DFT results

* CuGe2P3 [Cm]: MACE-MPA-0 (machine-learned potential) volume 19.1 Å³ per atom
* trigonal In3P2N [P3m1, no. 156]: DFT-PBEsol volume 21.9 Å³ per atom
* α-rhombohedral elemental boron, -1.5% uniaxial strain along [11-20]: rMS-RPBEl volume 7.2 Å³ per atom; vs observed: unstrained B (R-3m): volume 7.32 Å³/atom (diffraction)
* KGeO6I [P312], +1.2% uniaxial strain along [1-100]: MACE-MPA-0 (machine-learned potential) volume 15.7 Å³ per atom
* rhombohedral In6GaP3As4 [R3m, no. 160]: PET-OMat-S (machine-learned potential) volume 27.4 Å³ per atom
* tetragonal K2NaAuO [P4/mmm, no. 123]: hybrid DFT (HSE06) volume 26.1 Å³ per atom
* orthorhombic BaCdAu2Zn [F222, no. 22]: BEEF-vdW volume 26.3 Å³ per atom
* tetragonal RbLiSe [P4/nmm, no. 129]: DFT-PBEsol volume 25.9 Å³ per atom
* tetragonal Zr2VSi2 [P4/mbm, no. 127]: MS-PBEl volume 17.0 Å³ per atom
* cubic Fr2NaInF6 [Fm-3m, no. 225]: hybrid DFT (HSE06) volume 18.8 Å³ per atom
* hexagonal silicon dioxide [P6322, no. 182], +2.4% uniaxial strain along [0001]: hybrid DFT (HSE06) volume 16.0 Å³ per atom; vs observed: unstrained SiO2 (P3221): volume 12.56 Å³/atom (diffraction)
* orthorhombic Ge2As2O [Cmc21, no. 36]: hybrid DFT (HSE06) volume 22.0 Å³ per atom
* VPbO2 [R-3m], -2% uniaxial strain along [11-20]: SevenNet-l3i5 (machine-learned potential) volume 15.5 Å³ per atom
* orthorhombic Ga2Al3P4As [Imm2, no. 44], +1.2% biaxial strain in the (010) plane: SevenNet-0 (machine-learned potential) volume 21.6 Å³ per atom
* trigonal Al3PBi2 [P3m1, no. 156]: DFT (LDA) volume 27.0 Å³ per atom
* wurtzite BP [P63mc], -1% biaxial strain in the (0001) plane: GFN1-xTB (tight binding) volume 11.8 Å³ per atom; vs observed: unstrained BP (F-43m): volume 11.68 Å³/atom (diffraction)
* monoclinic Li2AlIrO4 [P2/m, no. 10], -1% biaxial strain in the (100) plane: DFT (r2SCAN) volume 8.8 Å³ per atom
* orthorhombic YNi4Sn [Cmmm, no. 65]: hybrid DFT (HSE06) volume 15.0 Å³ per atom
* orthorhombic PtCoGeSi [Pmn21, no. 31]: DFT (r2SCAN) volume 14.0 Å³ per atom
* corundum-type vanadium trioxide, -3.6% biaxial strain in the (10-10) plane: HSEsol volume 9.5 Å³ per atom; vs observed: unstrained V2O3 (R-3c): volume 9.91 Å³/atom (diffraction)
* orthorhombic ScGaAl2N4 [Pmm2, no. 25]: PET-OMAD-S (machine-learned potential) volume 11.6 Å³ per atom
* trigonal ScAl3N4 [P3m1, no. 156]: PET-MAD-S 1.6 (machine-learned potential) volume 11.4 Å³ per atom
* monoclinic CuBi2CrO6 [C2/m, no. 12]: SOGGA (remark: doubtful) volume 11.8 Å³ per atom
* KLi2SbSe4 [I-42m]: DFT (r2SCAN) volume 27.6 Å³ per atom
* tetragonal NiAu2Zn [I-4m2, no. 119]: HSEsol volume 14.4 Å³ per atom
* cubic Mg3HgS4 [P-43m, no. 215], -2.25% uniaxial strain along [001]: DFT (LDA) volume 22.4 Å³ per atom
* MgMn2Au2Sn [Imm2]: N12 (remark: not the ground state; doubtful: it relaxed to a cell whose proportions differ from the given one's by over 8%) volume 17.7 Å³ per atom
* triclinic TlTeS [P1, no. 1], +0.75% biaxial strain in the (001) plane: hybrid DFT (HSE06) volume 33.1 Å³ per atom
* Rh2In2Sn [P-3m1]: DFT-PBEsol volume 18.8 Å³ per atom
* FrTlI2 [R-3m]: DFT-PBEsol volume 48.9 Å³ per atom
* Al6P3SbAs2 [Cm]: DFT-PBEsol volume 22.5 Å³ per atom
* As2SO6 [C2/c]: DFT (r2SCAN) (remark: doubtful: two programs disagree under PBEsol) volume 13.8 Å³ per atom; vs observed: As2SO6 (P21212): volume 14.31 Å³/atom (diffraction)